In4AlP4Sb (Imm2), pressurized to 1 GPa
functional: HSEsol
remark: doubtful
extinction coefficient k at 589 nm: 0.264

IrCo5Ag2 (Amm2), -0.5% uniaxial strain along [001]
functional: r2SCAN
density of states within about 0.2 eV of the Fermi energy: 0.695 states/eV per atom
spin polarisation near the Fermi level: -63.74 %
highest spin moment of any atom: 2.101 μ_B
strain energy: 0.151 meV/atom
uniaxial normal stress (compression negative): -0.679 GPa

BaAu3Ni2 (P6/mmm)
functional: vdW-DF-cx
density of states within about 0.2 eV of the Fermi energy: 0.624 states/eV per atom

Al3In2P2Sb3 (Cm)
functional: PET-OMat-S (machine-learned potential)
Debye temperature (elastic): 281.7 K

Sc2InO (R-3m)
functional: PBEsol
average volume per atom: 16.3 Å³ per atom

FeRh3Ni3 (I4mm)
functional: HSE06
remark: doubtful: the cell isn't fully relaxed
theoretical band gap E_g: 0.00 eV

Mn2Co3Sn (P-3m1)
functional: LDA
magnetic moment per atom: 1.50 μB per atom

V2Ti2O7 (Fd-3m), on the lattice of Al2Ti2O7
functional: PBEsol
magnetic moment per atom: 0.35 μB per atom

Ti6TeS (Amm2), Amm2 atomic arrangement with 0% mixed pairs
functional: LDA
density of states within about 0.4 eV of the Fermi energy: 0.939 states/eV per atom

In2Al2PSb3 (P4mm)
functional: PET-OMAD-S (machine-learned potential)
remark: without LO-TO splitting
highest optical phonon frequency at Γ: 318 1/cm

VSTe (P2/m)
functional: r2SCAN+rVV10
bulk modulus B_0: 32 GPa

C12H4N4S3 (Pna2_1), pressurized to 4.5 GPa
functional: rVV10
average volume per atom: 10.3 Å³ per atom
experiment: C12H4N4S3 (Pna21) at ambient pressure: volume = 12.41 Å³/atom (173 K, diffraction)

orthorhombic-I HfO2 (Pbca), +3% shear strain between [001] and [010]
functional: PBEsol
theoretical band gap E_g: 4.30 eV
experiment: unstrained HfO2 (monoclinic, P21/c): band gap = 5.7 eV

Sr2Mn3Bi2O2 (I4/mmm), AFM stacking of FM (100) layers
functional: SOGGA11
magnetic moment per atom: 0.00 μB per atom

AlInS2 (R-3m)
functional: PBEsol
bulk modulus B_0: 63 GPa

CoGaGe (P4/nmm), -1.2% isotropic strain within the (001) plane
functional: LDA
remark: doubtful
strain energy: 3.118 meV/atom
average in-plane stress (σ_xx + σ_yy)/2 (tensile > 0): -3.524 GPa

monoclinic MgWO4, -1% uniaxial deformation along [010]
functional: r2SCAN
strain energy: 0.702 meV/atom
uniaxial normal stress (compression negative): -1.843 GPa

Nb8Sn3AuC4 (Imm2), pressurized to 1.5 GPa
functional: HSE06
theoretical band gap E_g: 0.00 eV

guanajuatite (Bi2Se3), +1.5% biaxial strain parallel to (001), zero out-of-plane strain
functional: PBEsol
theoretical minimum direct energy gap: 0.927 eV
experiment: unstrained Bi2Se3 (tetradymite type, R-3m): band gap = 0.28 eV

hexagonal VSi2
functional: HSE06
theoretical band gap E_g: 0.00 eV
experiment: band gap = 0 eV (a metal, no gap)

CuAu-type CuGaS2
functional: r2SCAN
mass per unit volume: 4.415 g/cm3
average nearest-neighbor distance ⟨d_NN⟩: 2.288 Å
lattice parameter a: 3.717 Å
c: 5.374 Å
mean distance d_avg of the 4 nearest atoms from the Ga site: 2.304 Å
experiment: CuGaS2 (chalcopyrite, I-42d): density = 4.35 g/cm³

CsHgAlP2 (C2/m)
functional: PBEsol
lowest optical phonon frequency at Γ (imaginary shown as negative): 19.90 1/cm

Hf6CuTeSe (P-6)
functional: PBEsol
E_form: -0.49 eV per atom

Mg2NiO4 (Imma)
functional: r2SCAN
electron effective mass: 0.96 m0